formula; symmetry; functional; result; lab value
paracelsian-type Ga2SrSi2O8; -; r2SCAN; "∂E_g/∂p 33.8 meV/GPa; calculated dE_g/d ln V -2.55 eV; calculated slope of the minimum direct gap vs. ln(V/V_0) -2.55 eV; bulk modulus 75.6 GPa"; -
triclinic TiCuF6; P-1; r2SCAN; "nearest-neighbour Ti–F distance 1.83 Å; nearest-neighbour Cu–F distance 1.92 Å"; -
rhombohedral ZnSrSbI; R-3m; r2SCAN+rVV10; "avg. Bader vol. (Sr) 20.1 Å^3; avg. Bader vol. (Zn) 18.2 Å^3; avg. Bader vol. (Sb) 39.8 Å^3; avg. Bader vol. (I) 53.7 Å^3"; -
trigonal TcTlKBr6; P-31c; r2SCAN+rVV10; "energy above the convex hull 90 meV/atom; E_coh 3.04 eV/atom; mass per unit volume 4.40 g cm⁻³; spin-orbit-corrected formation energy per atom -0.932 eV/atom"; -
orthorhombic V3SrO7; Pmmn; r2SCAN+U; "EFG V_zz (Sr) -7.17 ×10²¹ V/m²; EFG asymmetry parameter η at the Sr site 0.87; Sr quadrupolar coupling constant C_Q (absolute value) 52.9 MHz; highest Sr NQR frequency 8.24 MHz"; -
Cs3Tl3SrBr8; R-3m; r2SCAN+rVV10; electron effective mass 0.56 m_e; -
monoclinic C5H10ClN3; P21/c; r2SCAN+rVV10; cell volume per atom 9.2 A^3/atom; volume 9.56 Å³/atom (150 K, diffraction)
orthorhombic PaPtKSe3; Cmcm; r2SCAN+rVV10; electron effective mass 12.00 m_e; -
tetragonal Ga9Zr2Hf; P4/mmm; r2SCAN; "ε_1 at 633 nm -7.7; absorptive part ε_2 of the complex permittivity for 633 nm light 16"; -
triclinic RuMn2CoN4; P1; r2SCAN; "average Co Bader charge 1.04 e; average Mn Bader charge 1.40 e; average Ru Bader charge 1.08 e; average N Bader charge -1.23 e"; -
cubic Ga12FeY4; Im-3m; r2SCAN; "logarithmic volume derivative of the magnetic moment 1.16; bulk modulus 82.4 GPa"; -
tetragonal Fe3Yb2Si5; P4/mnc; r2SCAN; "electron occupation of the 5d subshell per ytterbium atom 2.4; centroid of the occupied Yb 5d PDOS (E_F = 0) -3.95 eV; electron occupation of the 4f subshell per ytterbium atom 13.6; centroid of the occupied Yb 4f PDOS (E_F = 0) -0.41 eV; electron occupation of the 3d subshell per iron atom 7.0; centroid of the occupied Fe 3d PDOS (E_F = 0) -2.14 eV"; -
rhombohedral CuGePSe; R3m; r2SCAN; "EFG V_zz (Cu) 1.70 ×10²¹ V/m²; EFG asymmetry parameter η at the Cu site 0.00; Cu quadrupolar coupling constant C_Q (absolute value) 9.04 MHz; highest Cu NQR frequency 4.52 MHz; EFG V_zz (Ge) -1.06 ×10²¹ V/m²; EFG asymmetry parameter η at the Ge site 0.00"; -
monoclinic Ag2P2O7; C2/m; r2SCAN; "Pugh's ratio B/G 2.52; speed of longitudinal sound waves 5.32 km/s; shear sound velocity 2.71 km/s; average sound velocity 3.04 km/s; Θ_D 388 K; minimal lattice thermal conductivity (k_min) 1.1 W m-1 K-1"; -
trigonal NiGeF6; P-31c; r2SCAN+U; "antiferromagnetic transition temperature 2.1 K; magnetic ordering temperature in the mean-field approximation 3.3 K; Curie–Weiss temperature -4.5 K; magnon band width 1.0 meV; maximum magnon velocity 0.68 km/s; min. magnon speed 0.19 km/s"; -
orthorhombic CuIr5Mg6; Cmmm; r2SCAN; "density of states at the Fermi level with spin-orbit coupling 0.55 per eV per atom; spin-orbit-corrected cohesive energy E_coh 4.11 eV/atom"; -